Simulation summary

GGA-PBE run on Ca6PSbCl6 (P4/mmm, no. 123), on the lattice of Ca6PAsCl6 finished: lowest zone-center optical phonon frequency (negative if imaginary) = 53.36 cm⁻¹
GGA-PBEsol run on HfZrPb2O6 (P4mm, no. 99) finished: atomic volume = 14.2 Å^3/atom
PBE+D3(BJ) run on Zn6MgO7 (Imm2, no. 44), +1% biaxial strain in the (001) plane finished: electron effective mass m* = 0.18 mₑ
LDA run on AlGa2SbAs2 (P3m1, no. 156) finished: atomic volume = 24.2 Å^3/atom
r²SCAN run on HfTi3Ge2Si6 (P2), at 12 GPa finished: electronic DOS in a window of about ±0.4 eV centered on the Fermi energy = 0.313 states/eV per atom
SCAN run on ZrPb2O6 (C222) (remark: doubtful) finished: electron effective mass m* = 1.85 mₑ
RPBE run on Pb5C4Ge (P3m1, no. 156) finished: electronic DOS in a window of about ±0.2 eV centered on the Fermi energy = 0.249 states/eV per atom
GGA-PBE run on SnTiSr2O6 (P4/mmm, no. 123) finished: atomic volume = 13.2 Å^3/atom
MACE-MPA-0 (machine-learned potential) run on Ir2Th (Fd-3m, no. 227) finished: polycrystalline shear modulus in the Voigt-Reuss-Hill approximation = 46.18 GPa, VRH-averaged elastic modulus E = 129.1 GPa, elastic stiffness constant C11 = 250.2 GPa, elastic stiffness constant C12 = 191.4 GPa, elastic stiffness constant C44 = 62.51 GPa, Poisson's ratio νH in the Hill approximation = 0.398
GGA-PBE run on InCuO2 (P3m1, no. 156), at 4 GPa finished: lattice parameter a = 3.452 Å, unit-cell parameter c = 5.351 Å, ρ_calc = 6.326 g/cm^3, avg. NN distance rNN = 2.070 Å
HSE06@PBE run on SrBaAs4O12 (P2/m, no. 10), on the lattice of BaSrSb4O12 finished: calculated smallest direct gap = 2.788 eV
revPBE run on VLiP3O10H (C2, no. 5) finished: maximum site-projected spin moment = 1.797 μ_B
GGA-PBE run on PbGe2SiSe5 (Cm, no. 8) finished: lattice parameter a = 12.65 Å, length of lattice vector b = 5.779 Å, unit-cell parameter c = 9.029 Å, ρ_calc = 5.450 g/cm^3, avg. NN distance rNN = 2.522 Å, conventional unit cell angle β = 134.3 °
GGA-PBE run on AgInSe (P4/mmm, no. 123) finished: atomic volume = 28.9 Å^3/atom
r²SCAN run on wolframite-type NbScO4 (P2/c, no. 13), +1% biaxial strain in the (001) plane finished: calculated smallest direct gap = 4.008 eV; vs measured: unstrained NbScO4 (monoclinic wolframite-type, P2/c): band gap 4.8 eV (powder, UV-vis diffuse reflectance)
r2SCAN+rVV10 run on WReS2Se2 (P-6m2, no. 187), +2% uniaxial strain along [1-100] (remark: doubtful: it includes the strain energy of another functional's geometry) finished: E_strain = -1.018 meV atom⁻¹
GGA-PBEsol run on Al2TiLaO6 (Imm2, no. 44) finished: net magnetic moment μ = 0.10 Bohr magnetons per atom
SevenNet-0 (machine-learned potential) run on Si4GeSn3 (Cm), -4.5% biaxial strain in the (001) plane, other dimensions held (remark: doubtful: it relaxed to a cell whose proportions differ from the given one's by over 8%) finished: E_strain = 45.82 meV atom⁻¹, average in-plane stress (tensile positive) = -7.049 GPa
rVV10 run on GaIn2K (F-43m, no. 216) finished: atomic volume = 27.7 Å^3/atom
LDA run on TiSiGe (C2/m, no. 12), +1.2% biaxial strain in the (001) plane finished: atomic volume = 14.7 Å^3/atom
GGA-PBE run on Ta2Li16N8O (R-3, no. 148) finished: formation energy = -0.95 eV per atom
MEAM (force field) run on osbornite (TiN), -1.5% uniaxial strain along [001] finished: E_strain = 4.293 meV atom⁻¹, uniaxial stress (tension positive) = -9.838 GPa
GGA-PBEsol run on AlPtRhFe (Pmmm, no. 47) finished: electronic DOS in a window of about ±0.2 eV centered on the Fermi energy = 0.821 states/eV per atom, mean Fermi velocity ⟨vF⟩ = 2.834 10⁵ m/s, spin polarization near the Fermi level = -69.65 %, maximum site-projected spin moment = 2.990 μ_B
LDA run on SnSSe (P3m1, no. 156) finished: formation energy = -0.46 eV per atom